Relaxed structures from a DFT study of interstitial Al in InAs (F-43m)

They can include metastable forms, forms that only their symmetry keeps from distorting, and reference structures, such as a clean host or a free molecule. Many lattices were held, and may come from another functional.

A supercell with the defect (1 Al, 32 As and 32 In atoms, charge +3), relaxed in r2SCAN:
65
Lattice="0 12.2627 0 -12.2627 0 0 0 0 12.2627" pbc="T T T"
In -6.132 0.001 0.005
In -9.184 3.08 0.014
In -6.132 6.132 0.012
In 0 6.133 0.004
In -3.08 9.184 0.013
In -3.128 3.129 0.062
In -9.135 9.136 0.062
In -0.001 0.001 0.172
As -4.602 1.518 1.535
As -7.661 4.603 1.537
As -1.517 4.603 1.535
As -10.746 7.663 1.535
As -4.603 7.661 1.536
As -7.661 10.747 1.536
As -10.7 1.565 1.56
As -1.564 10.7 1.559
In -9.193 0.001 3.065
In -3.07 0.001 3.066
In -6.131 3.079 3.065
In -0.001 3.072 3.065
In -9.185 6.132 3.065
In -3.078 6.132 3.065
In -6.131 9.185 3.066
In 0 9.193 3.065
As -7.661 1.518 4.595
As -1.564 1.565 4.571
As -10.746 4.603 4.595
As -4.603 4.604 4.594
As -7.661 7.661 4.594
As -1.517 7.662 4.596
As -10.699 10.7 4.571
As -4.602 10.747 4.595
In 0 0.001 5.958
In -6.132 0.001 6.126
In -9.135 3.129 6.068
In -3.08 3.08 6.118
In -6.132 6.132 6.119
In 0 6.132 6.127
In -3.128 9.136 6.069
In -9.184 9.185 6.117
As -4.626 1.565 7.633
As -1.565 4.626 7.633
As -10.699 7.638 7.633
As -7.638 10.7 7.633
As -10.794 1.471 7.727
As -7.662 4.603 7.68
As -4.602 7.662 7.68
As -1.47 10.795 7.727
In -9.024 0.002 9.196
In -3.239 0.001 9.197
Al 0 0.002 9.197
In -6.132 3.071 9.197
In 0 3.241 9.197
In -9.193 6.133 9.197
In -3.071 6.132 9.197
In 0 9.026 9.197
In -6.132 9.193 9.197
As -1.47 1.471 10.666
As -4.602 4.602 10.714
As -7.662 7.662 10.714
As -10.793 10.795 10.666
As -7.638 1.565 10.761
As -10.699 4.627 10.761
As -1.564 7.638 10.76
As -4.626 10.7 10.761

A supercell with the defect (1 Al, 108 As and 108 In atoms, charge +3), relaxed in r2SCAN:
217
Lattice="0 18.3941 0 -18.3941 0 0 0 0 18.3941" pbc="T T T"
In -6.171 0.001 0.012
In -15.31 3.084 0.016
In -9.199 3.073 0.006
In -12.255 6.139 0.004
In -6.134 6.134 0.008
In -0.002 6.17 0.011
In -15.322 9.195 0.006
In -9.197 9.197 0.004
In -3.073 9.198 0.007
In 0.001 12.223 0.012
In -12.26 12.26 0.008
In -6.14 12.254 0.006
In -9.196 15.321 0.007
In -3.086 15.308 0.021
In -12.223 18.392 0.011
In -3.136 3.132 0.07
In -15.262 15.258 0.07
In 0 0 0.19
As -10.722 1.539 1.544
As -4.6 1.506 1.534
As -13.785 4.608 1.542
As -7.663 4.598 1.534
As -1.508 4.598 1.532
As -16.855 7.672 1.544
As -10.728 7.666 1.536
As -4.6 7.662 1.534
As -13.796 10.731 1.534
As -7.668 10.726 1.538
As -1.54 10.72 1.545
As -16.888 13.794 1.534
As -10.732 13.794 1.534
As -4.611 13.783 1.545
As -13.796 16.885 1.532
As -7.674 16.854 1.545
As -16.826 1.568 1.576
As -1.569 16.825 1.577
In -9.197 0 3.075
In -3.078 0.001 3.106
In -12.255 3.072 3.072
In -6.135 3.074 3.069
In -0.002 3.078 3.104
In -15.322 6.139 3.072
In -9.196 6.136 3.069
In -3.074 6.134 3.069
In -12.258 9.198 3.069
In -6.135 9.195 3.07
In 0 9.196 3.075
In -15.32 12.26 3.069
In -9.198 12.259 3.07
In -3.072 12.254 3.075
In -12.26 15.321 3.069
In -6.14 15.322 3.074
In 0.001 15.317 3.106
In -15.316 18.392 3.104
As -13.784 1.54 4.606
As -7.663 1.533 4.598
As -1.535 1.535 4.61
As -16.854 4.61 4.606
As -10.727 4.602 4.601
As -4.599 4.598 4.598
As -13.792 7.667 4.601
As -7.665 7.664 4.6
As -1.535 7.662 4.597
As -16.861 10.731 4.597
As -10.73 10.729 4.6
As -4.603 10.726 4.603
As -13.796 13.795 4.598
As -7.668 13.791 4.603
As -1.541 13.783 4.608
As -16.859 16.859 4.61
As -10.732 16.86 4.597
As -4.611 16.854 4.608
In -12.253 0.001 6.13
In -6.14 0 6.132
In 0.001 0.001 6.13
In -15.32 3.074 6.128
In -9.197 3.071 6.131
In -3.072 3.073 6.133
In -12.258 6.136 6.132
In -6.134 6.136 6.131
In 0.001 6.141 6.13
In -15.323 9.197 6.131
In -9.196 9.198 6.131
In -3.069 9.197 6.132
In -12.258 12.26 6.131
In -6.136 12.258 6.133
In 0 12.254 6.132
In -15.321 15.322 6.134
In -9.197 15.325 6.132
In -3.073 15.321 6.131
As -16.858 1.536 7.651
As -10.732 1.535 7.666
As -4.609 1.539 7.656
As -13.794 4.6 7.665
As -7.666 4.602 7.662
As -1.538 4.61 7.655
As -16.86 7.662 7.666
As -10.728 7.666 7.663
As -4.601 7.666 7.663
As -13.792 10.728 7.662
As -7.665 10.729 7.664
As -1.535 10.731 7.666
As -16.855 13.785 7.656
As -10.728 13.793 7.663
As -4.6 13.794 7.667
As -13.784 16.856 7.656
As -7.663 16.86 7.666
As -1.535 16.86 7.652
In -15.316 0.004 9.157
In -9.196 0.001 9.188
In -18.39 3.078 9.157
In -12.26 3.075 9.194
In -6.137 3.072 9.189
In -15.319 6.134 9.194
In -9.197 6.136 9.192
In -3.069 6.139 9.19
In -12.258 9.197 9.192
In -6.134 9.198 9.193
In 0.001 9.198 9.187
In -15.322 12.257 9.189
In -9.196 12.259 9.193
In -3.074 12.26 9.195
In -12.255 15.325 9.19
In -6.134 15.32 9.195
In -0.002 15.318 9.158
In -3.076 18.392 9.158
As -13.796 1.51 10.731
As -7.671 1.54 10.718
As -1.566 1.568 10.685
As -16.885 4.598 10.731
As -10.73 4.6 10.729
As -4.607 4.608 10.72
As -13.794 7.664 10.728
As -7.666 7.667 10.727
As -1.538 7.673 10.718
As -16.854 10.723 10.718
As -10.727 10.728 10.727
As -4.599 10.731 10.73
As -13.786 13.787 10.72
As -7.663 13.795 10.73
As -1.509 13.797 10.73
As -16.826 16.828 10.685
As -10.721 16.856 10.718
As -4.597 16.886 10.731
In -0.001 -0.001 12.074
In -15.264 3.13 12.199
In -3.082 3.084 12.244
In -15.31 15.312 12.245
In -3.136 15.259 12.196
In -12.222 0.004 12.25
In -9.193 3.074 12.255
In -12.26 6.135 12.253
In -6.137 6.139 12.256
In -18.39 6.172 12.25
In -15.32 9.201 12.254
In -9.197 9.197 12.258
In -3.072 9.195 12.256
In -0.002 12.225 12.25
In -12.255 12.257 12.256
In -6.134 12.26 12.255
In -9.199 15.322 12.256
In -6.17 18.392 12.251
As -10.716 1.536 13.792
As -4.642 1.567 13.761
As -13.796 4.598 13.819
As -7.671 4.61 13.789
As -1.566 4.644 13.76
As -16.858 7.678 13.792
As -10.732 7.662 13.794
As -4.609 7.672 13.79
As -13.784 10.723 13.789
As -7.663 10.731 13.795
As -1.535 10.719 13.793
As -16.827 13.752 13.761
As -10.722 13.785 13.79
As -4.6 13.795 13.823
As -13.75 16.828 13.76
As -7.675 16.859 13.793
As -16.93 1.464 13.865
As -1.466 16.928 13.861
In -15.139 -0.001 15.329
In -9.196 0.001 15.327
In -3.255 0 15.329
In -12.222 3.078 15.324
In -6.169 3.078 15.33
In -0.001 3.255 15.329
In -9.196 6.141 15.327
In -15.316 6.172 15.324
In -3.076 6.171 15.331
In -12.253 9.198 15.327
In -6.14 9.197 15.328
In 0.001 9.199 15.327
In -15.316 12.225 15.331
In -3.077 12.223 15.327
In -9.197 12.254 15.329
In 0 15.139 15.329
In -12.224 15.318 15.331
In -6.171 15.317 15.327
Al -0.004 18.39 15.333
As -1.466 1.468 16.795
As -4.597 4.598 16.837
As -13.796 13.797 16.837
As -16.926 16.928 16.795
As -7.675 1.535 16.864
As -13.75 1.568 16.894
As -16.826 4.644 16.894
As -10.721 4.61 16.867
As -13.784 7.673 16.867
As -7.663 7.662 16.863
As -1.534 7.677 16.863
As -16.859 10.719 16.864
As -10.732 10.731 16.863
As -4.611 10.72 16.869
As -7.674 13.783 16.869
As -1.569 13.752 16.897
As -4.643 16.825 16.897
As -10.717 16.86 16.863

A supercell with the defect (1 Al, 32 As and 32 In atoms, charge +3), relaxed in HSE06 with r2SCAN's correction to the forces for the k-mesh:
65
Lattice="0 12.2189 0 -12.2189 0 0 0 0 12.2189" pbc="T T T"
In -6.11 -0.001 0.003
In -9.151 3.067 0.016
In -6.11 6.108 0.014
In 0 6.11 0.004
In -3.067 9.15 0.013
In -3.127 3.126 0.072
In -9.093 9.092 0.072
In -0.001 0 0.166
As -4.585 1.511 1.531
As -7.632 4.587 1.532
As -1.51 4.588 1.531
As -10.707 7.634 1.531
As -4.584 7.634 1.529
As -7.631 10.709 1.531
As -10.662 1.557 1.553
As -1.555 10.663 1.551
In -9.161 -0.001 3.055
In -3.058 -0.001 3.056
In -6.109 3.067 3.056
In -0.001 3.057 3.055
In -9.151 6.109 3.056
In -3.068 6.11 3.055
In -6.109 9.149 3.055
In -0.001 9.161 3.056
As -7.631 1.511 4.577
As -1.556 1.557 4.557
As -10.708 4.587 4.577
As -4.584 4.587 4.577
As -7.631 7.633 4.578
As -1.509 7.633 4.577
As -10.661 10.663 4.557
As -4.586 10.709 4.577
In 0.001 0.001 5.944
In -9.093 3.126 6.038
In -3.126 9.093 6.039
In -3.07 3.067 6.096
In -6.109 6.108 6.097
In -0.001 6.108 6.108
In -9.151 9.149 6.096
In -6.11 12.217 6.108
As -4.607 1.557 7.607
As -1.556 4.606 7.607
As -10.661 7.613 7.607
As -7.612 10.662 7.607
As -10.749 1.471 7.694
As -7.632 4.587 7.653
As -4.585 7.633 7.653
As -1.467 10.752 7.695
In -8.998 0.001 9.164
In -3.221 0 9.165
Al 0.001 0.002 9.164
In -6.111 3.057 9.165
In 0.001 3.222 9.165
In -9.162 6.109 9.165
In -3.058 6.109 9.165
In 0 8.999 9.164
In -6.109 9.161 9.165
As -1.467 1.47 10.631
As -10.75 10.752 10.632
As -7.611 1.557 10.721
As -10.66 4.608 10.722
As -4.586 4.587 10.674
As -7.631 7.633 10.674
As -1.555 7.613 10.719
As -4.605 10.663 10.72

A supercell with the defect (1 Al, 32 As and 32 In atoms, charge +3), relaxed in PBEsol with r2SCAN's correction to the forces for the k-mesh:
65
Lattice="0 12.2452 0 -12.2452 0 0 0 0 12.2452" pbc="T T T"
In -6.123 -0.001 0.002
In -9.17 3.075 0.014
In -6.124 6.119 0.013
In 0 6.123 0.001
In -3.078 9.166 0.017
In -3.126 3.122 0.065
In -9.122 9.12 0.065
In -0.002 12.244 0.163
As -4.596 1.513 1.536
As -7.649 4.596 1.536
As -1.513 4.597 1.533
As -10.732 7.649 1.535
As -4.599 7.646 1.537
As -7.647 10.731 1.535
As -10.683 1.562 1.554
As -1.562 10.682 1.555
In -9.181 0.001 3.06
In -3.063 -0.001 3.062
In -6.122 3.073 3.063
In 0 3.064 3.06
In -9.172 6.123 3.062
In -3.073 6.121 3.063
In -6.123 9.171 3.065
In -0.001 9.182 3.062
As -7.648 1.513 4.588
As -1.56 1.564 4.564
As -10.732 4.597 4.587
As -4.595 4.597 4.587
As -7.648 7.649 4.588
As -1.513 7.65 4.588
As -10.681 10.685 4.564
As -4.594 10.732 4.588
In 0.001 0.001 5.957
In -6.121 0 6.121
In -9.12 3.125 6.059
In -3.075 3.075 6.108
In -6.122 6.121 6.111
In 0 6.123 6.121
In -3.125 9.12 6.063
In -9.17 9.17 6.109
As -4.615 1.563 7.622
As -1.561 4.619 7.62
As -10.683 7.631 7.622
As -7.626 10.684 7.621
As -10.769 1.478 7.707
As -7.648 4.597 7.671
As -4.596 7.649 7.671
As -1.476 10.771 7.703
In -9.019 0.002 9.183
In -3.225 -0.001 9.186
Al -0.001 -0.001 9.185
In -6.121 3.063 9.184
In 0.001 3.228 9.184
In -9.181 6.125 9.184
In -3.063 6.122 9.185
In -0.001 9.022 9.185
In -6.123 9.182 9.185
As -1.475 1.481 10.659
As -7.625 1.564 10.745
As -10.68 4.62 10.745
As -4.595 4.597 10.698
As -7.647 7.65 10.699
As -1.562 7.629 10.746
As -4.616 10.683 10.747
As -10.765 10.77 10.66
